Computed values

* germanium(IV) oxide (Pccn), +1.5% (001) biaxial strain: r2SCAN mean atomic volume 16.2 A^3/atom; vs measured: unstrained GeO2 (P42/mnm): volume = 9.26 Å³/atom (diffraction)
* ordered Sn0.25Si0.75C (P-43m), at 12 GPa: r2SCAN mean atomic volume 11.0 A^3/atom
* orthorhombic perovskite barium lead oxide, +0.5% [100] uniaxial strain: r2SCAN mean atomic volume 15.9 A^3/atom; vs measured: unstrained BaPbO3 (Imma): volume = 15.44 Å³/atom (diffraction)
* Ni6FeMn (Fm-3m): PBEsol mean atomic volume 10.7 A^3/atom
* ordered NiGe0.25Si0.75 (R3), -1% (0001) biaxial strain: PBE mean atomic volume 11.9 A^3/atom
* PtHfSe4 (P2/m), +1.6% (100) biaxial strain: PBE+D3(BJ) mean atomic volume 22.8 A^3/atom
* Ti8CN3 (C222), +3% biaxial strain in the (001) plane: GFN1-xTB (tight binding) mean atomic volume 12.7 A^3/atom
* GeSi2N4 (Pm): PET-OMat-S+D3(BJ) (machine-learned potential) mean atomic volume 11.1 A^3/atom
* AgTi2 (I4/mmm), +1.5% [110] uniaxial strain: PET-OMat-S (machine-learned potential) mean atomic volume 17.4 A^3/atom
* RuSr2O2S2 (Imm2), +1.5% [001] uniaxial strain: PBE mean atomic volume 18.7 A^3/atom
* Ag6CSe (P-6m2), at 12 GPa: PBEsol mean atomic volume 15.4 A^3/atom
* MoLa2N2O2 (P-6m2): SevenNet-0 (machine-learned potential) (remark: doubtful: it relaxed to a cell whose proportions differ from the given one's by over 8%) mean atomic volume 16.6 A^3/atom
* D023 HfAl3 (I4/mmm), +2% uniaxial strain along [001]: PET-OMat-S (machine-learned potential) mean atomic volume 17.3 A^3/atom
* AgNiSn2 (P-3m1): PBE mean atomic volume 20.3 A^3/atom
* Sn2AuCu2Ag (I4mm), at 1.5 GPa: PBEsol mean atomic volume 17.5 A^3/atom
* GeSi5C6 (P31m), -0.5% biaxial strain in the (10-10) plane: GFN1-xTB (tight binding) mean atomic volume 11.4 A^3/atom
* A15 Nb3Ga (Pm-3n): PBE mean atomic volume 17.4 A^3/atom; vs measured: volume = 17.21 Å³/atom (diffraction)
* Ga2NAs (P-4m2): PET-OMat-S (machine-learned potential) mean atomic volume 17.1 A^3/atom
* nickel monosilicide (Pmmn), +1.2% [010] uniaxial strain: MACE-MPA-0 (machine-learned potential) (remark: doubtful: it relaxed to a cell whose proportions differ from the given one's by over 8%) mean atomic volume 11.6 A^3/atom; vs measured: unstrained NiSi (Pnma): volume = 12.09 Å³/atom (diffraction)
* diindium monoxide (Pn-3m): r2SCAN mean atomic volume 21.3 A^3/atom
* ScLaMgO4 (I4mm): MACE-MPA-0 (machine-learned potential) mean atomic volume 12.6 A^3/atom
* MoTaW2 (P4/mmm): PW91 mean atomic volume 16.5 A^3/atom
* HgCdAsCl (P3m1), at 0.5 GPa: PBE mean atomic volume 31.0 A^3/atom
* Mg2PtPb (P63/mmc): PBEsol mean atomic volume 20.4 A^3/atom
* luzonite-type Ga0.75In0.25N: rSCAN mean atomic volume 12.5 A^3/atom
* RuMo2Si6 (P-3m1), at 6 GPa: PBEsol mean atomic volume 14.7 A^3/atom
* Pb3Si5 (Pmm2), +1% (001) biaxial strain: r2SCAN mean atomic volume 27.1 A^3/atom
* Ni2BaAsSb (I4mm), +1.5% [001] uniaxial strain: PBE mean atomic volume 21.8 A^3/atom
* Pb2ZrNbO6 (P4/mmm), at 12 GPa: PBEsol mean atomic volume 12.9 A^3/atom
* KH2PO3Te (Cm), +1.2% [010] uniaxial strain: PET-MAD-S 1.6 (machine-learned potential) mean atomic volume 16.8 A^3/atom
* Ga4N2PAs (I-42m): PET-MAD-S 1.6 (machine-learned potential) mean atomic volume 16.0 A^3/atom
* arsenic(II) sulfide (Fm-3m): MACE-MPA-0 (machine-learned potential) mean atomic volume 19.2 A^3/atom; vs measured: AsS (P21/c): volume = 25.11 Å³/atom (diffraction)